orthorhombic MgScZnGa (space group No. 47) was studied in SCAN+rVV10, where its E$_f$ equals -0.5 eV per atom.
rhombohedral Pb$_3$CdS$_2$Se$_2$ (space group No. 160) was studied in LDA, where its atomic volume equals 25 Å3/atom.
Within r2SCAN, monoclinic K$_2$SnHfSe$_4$ (space group No. 10) (sheared by +1.12% between the [100] and [010] axes) is found to have an E$_{strained}$ − E$_{unstrained}$ of 0.350 meV/atom and a τ of 0.355 GPa.
trigonal BaZrSb$_2$O$_8$ (space group No. 164) was studied in PBEsol0 (remark: without LO-TO splitting), where its highest Γ-point phonon frequency equals 958 1/cm.
Within LDA, Ag7Sn (space group Fm-3m) is found to have an atomic volume of 17 Å3/atom.
Ca3AsBrCl2 (space group P4/mmm) was studied in vdW-DF2, where its effective mass of electrons equals 0.44 m₀.
Within PBEsol, tetragonal BeZnS$_2$ (space group No. 115) (+3% strain applied along the [001] axis) is found to have an E$_{strained}$ − E$_{unstrained}$ of 3.890 meV/atom and a uniaxial normal stress (compression negative) of 2.727 GPa.
cubic MgZrCuAg (space group No. 216) was studied in LDA, where its E$_f$ equals -0.2 eV per atom.
monoclinic Ti$_4$MoWAl$_6$ (space group No. 12) was studied in HSE06 (remark: without LO-TO splitting), where its highest Γ-point phonon frequency equals 360 1/cm.
tetragonal VMo$_5$Ge$_2$ (space group No. 115) (fixed TiMo$_5$Ge$_2$ cell) was studied in PBEsol, where its electrical resistivity at 300 K equals 22 uOhm cm.
Within B3PW91, orthorhombic Mg$_2$CdS$_2$Se (space group No. 36) is found to have a computed band gap E$_g$ of 3.7 eV.
Within HSE06, tetragonal InAl$_2$P$_3$ (space group No. 119) (uniaxially strained by +3% along [001], zero transverse strain) is found to have a computed min. direct gap of 2.588 eV.
rock-salt BaO (space group Fm-3m) was studied in PBEsol, where its Voigt–Reuss–Hill shear modulus equals 37.65 GPa, its E$_{Hill}$ equals 97.32 GPa, its elastic constant C$_{11}$ equals 136.2 GPa, its elastic constant C$_{12}$ equals 49.22 GPa and its elastic constant C$_{44}$ equals 34.20 GPa. Experiment gives it a shear modulus of 36.7 GPa (rock salt, 280 K, adiabatic, Hill average of single-crystal constants, ultrasonic pulse), a C11 of 125.7 GPa (single crystal, 293 K, ultrasonic), a C12 of 50 GPa (experimental value quoted from Madelung's handbook) and a C44 of 34.4 GPa (rocksalt).
Within r2SCAN, cubic Sc$_2$RuAl (space group No. 225) is found to have an atomic volume of 18 Å3/atom.
Within BLYP, V4S3O3 (space group C2) is found to have a density of states N(E) averaged over approximately E$_F$ ± 0.2 eV of 0.668 states/eV per atom, a spin polarisation near the Fermi level of 98.94 % and a largest local magnetic moment (spin contribution) of 1.894 μB.
Within HSE06, TiMoPd (space group P4/nmm) is found to have a density of states N(E) averaged over approximately E$_F$ ± 0.2 eV of 0.461 states/eV per atom, a Voigt–Reuss–Hill shear modulus of 81.87 GPa, an E$_{Hill}$ of 214.7 GPa, an elastic constant C$_{11}$ of 314.7 GPa, an elastic constant C$_{12}$ of 135.2 GPa and an elastic constant C$_{13}$ of 145.2 GPa.
Ga4As2PSb (space group I-4) was studied in GFN1-xTB (tight binding) (remark: without LO-TO splitting), where its highest Γ-point phonon frequency equals 291 1/cm.
monoclinic Ca$_2$HfNbN$_4$ (space group No. 10) was studied in r2SCAN, where its density of states N(E) averaged over approximately E$_F$ ± 0.2 eV equals 0.217 states/eV per atom.
Within PBEsol, calcite-type magnesium carbonate (+0.75% isotropic strain within the (0001) plane) is found to have an effective mass of electrons of 1.17 m₀.
Within PBEsol, Zn2OS (space group I-42d) is found to have a lowest zone-centre optic mode frequency (negative when imaginary) of 96.75 1/cm.
Within LDA+SOC, tetragonal MnAlSn (space group No. 107) (remark: doubtful: the gap is so narrow that the bands may be inverted) is found to have an effective mass of electrons of 0.94 m₀.
cubic Ba$_2$ZrPdO$_6$ (space group No. 225) was studied in mBEEF, where its E$_f$ equals -2.7 eV per atom.
Within r2SCAN, rhombohedral MgZn$_3$O$_4$ (space group No. 166) (P = 2 GPa) is found to have an average lattice thermal conductivity at room temperature of 7.780 W/m-K, a lattice thermal conductivity perpendicular to the c axis at room temperature of 8.533 W/m-K, a κ$_L$ along the c axis at room temperature of 6.273 W/m-K and an average lattice thermal conductivity of the isotopically pure crystal at room temperature of 7.916 W/m-K.
GdSH (space group P63/mmc) was studied in r2SCAN (remark: without LO-TO splitting), where its highest Γ-point phonon frequency equals 1167 1/cm.
tetragonal MgCuZnCdSe$_4$ (space group No. 82) was studied in PBEsol, where its density of states N(E) averaged over approximately E$_F$ ± 0.4 eV equals 0.571 states/eV per atom, its Voigt–Reuss–Hill shear modulus equals 12.95 GPa, its E$_{Hill}$ equals 36.19 GPa, its maximum zone-centre phonon frequency ω$_{max}$ of the modelled cell equals 275.4 1/cm, its E$_{mix}$ (ref. MgCuZn$_2$Se$_4$ and MgCuCd$_2$Se$_4$, both I$\bar{4}$2m) equals -0.084 meV/atom and its VRH Poisson's ratio equals 0.397.
Within PBEsol, tetragonal CsZnTlF$_4$ (space group No. 107) is found to have a lowest zone-centre optic mode frequency (negative when imaginary) of 32.66 1/cm, an average high-frequency dielectric constant of 2.964, a directionally averaged long-wavelength refractive index of 1.722 and a birefringence Δn (n$_e$ − n$_o$) of -0.043.
orthorhombic Nb$_3$Ru (space group No. 71) was studied in PBEsol, where its atomic volume equals 16 Å3/atom.
Ga2Al2AsSb3 (space group P3m1) (-1% biaxial strain in the (11-20) plane) was studied in PBEsol, where its atomic volume equals 27 Å3/atom.
orthorhombic Cu$_2$GeSTe$_2$ (space group No. 44) (+1.5% strain applied along the [001] axis) was studied in PET-OMat-S (machine-learned potential) (remark: without LO-TO splitting), where its highest Γ-point phonon frequency equals 269 1/cm.
Within r2SCAN, rock-salt InAs (space group Fm-3m) (-2% biaxial strain in the (001) plane) (remark: without LO-TO splitting) is found to have a highest Γ-point phonon frequency of 144 1/cm. Experimentally, unstrained InAs (zincblende, F-43m) has a highest zone-centre phonon of 217.4 cm⁻¹ (300 K, polarized micro-Raman).
orthorhombic BaMgS$_2$ (space group No. 62) was studied in PBEsol, where its low-frequency dielectric constant equals 12.
trigonal In$_2$GaAl$_3$N$_6$ (space group No. 157) was studied in r2SCAN, where its low-frequency dielectric constant equals 10.